formula; space group; system; functional; remark; result; experimental value
SrAg2Se2; C2/c; -; r2SCAN+SOC; -; average electron effective mass 0.21 m0; -
Al3Ga3N5P; Pmm2; [010] axis strained uniaxially by -0.5%; r2SCAN; -; "E_strained − E_unstrained 0.232 meV/atom; uniaxial stress (tension positive) -1.188 GPa"; -
SeO2; Pmc21; +1.5% biaxial strain in the (100) plane; TASK; -; calculated band-gap energy 4.67 eV; -
TiRu5CoAl5; I-4m2; -; PBEsol; -; mean atomic volume 13.1 A^3/atom; -
ordered AlP0.2Sb0.8; I-4; under 3 GPa pressure; TASK; -; mh* (harmonic average over directions) 0.296 m0; -
rock-salt cerium mononitride; -; under biaxial strain of -0.5% in the (111) plane; PBEsol; -; mean atomic volume 15.4 A^3/atom; unstrained CeN (Fm-3m): volume 15.73 Å³/atom (diffraction)
zirconium nickel silicide (ZrNi2Si2); I4/mmm; -; PBEsol; -; formation energy from the elements -0.90 eV per atom; -
ScPtAg2; P4/mmm; -; r2SCAN-L; -; mean atomic volume 17.8 A^3/atom; -
LuLa2Mg3N3O3; C2/m; -; HISS; -; calculated minimum direct band gap 2.704 eV; -
palladium selenide (Pd2Se); P63/mmc; lattice parameters set to Pd2Te values; LDA; -; density of states within about 0.2 eV of the Fermi energy 0.736 states/eV per atom; -
Pt2PdAsTe; P21/m; -; SCAN; doubtful: it includes the strain energy of another functional's geometry; formation energy from the elements -0.31 eV per atom; -
NbTaPb4Li6N8; C2; -; HSE06; -; "threshold energy for strong absorption (10 per micrometer) 2.973 eV; reflectance R at λ = 589 nm 26.32 %; real part of the complex refractive index at 589 nm 3.107; optical extinction coefficient at a wavelength of 589 nm 0.000; real part of the complex refractive index at 193 nm 2.155; optical extinction coefficient at a wavelength of 193 nm 2.277"; -
lanthanum lutetium aluminum oxide (LaLuAl2O6); P4/mmm; -; PBEsol; -; mean atomic volume 10.2 A^3/atom; -
potassium ruthenium oxide (KRuO3); P21/c; (001) biaxial strain, ε∥ = +1%, ε⊥ = 0; r2SCAN; doubtful: two programs disagree under PBEsol; "largest atomic spin magnetic moment 0.491 μB; E_strained − E_unstrained 0.733 meV/atom"; -
Ta-W-Cr compound TaW4Cr4; I4/mmm; under biaxial strain of -1% in the (001) plane; MACE-MPA-0 (machine-learned potential); -; "E_strained − E_unstrained 4.668 meV/atom; mean biaxial stress (tension positive) -5.231 GPa"; -
ScSiGeTaO8; I-4m2; +2.4% biaxial strain in the (001) plane; LDA; -; calculated minimum direct band gap 3.856 eV; -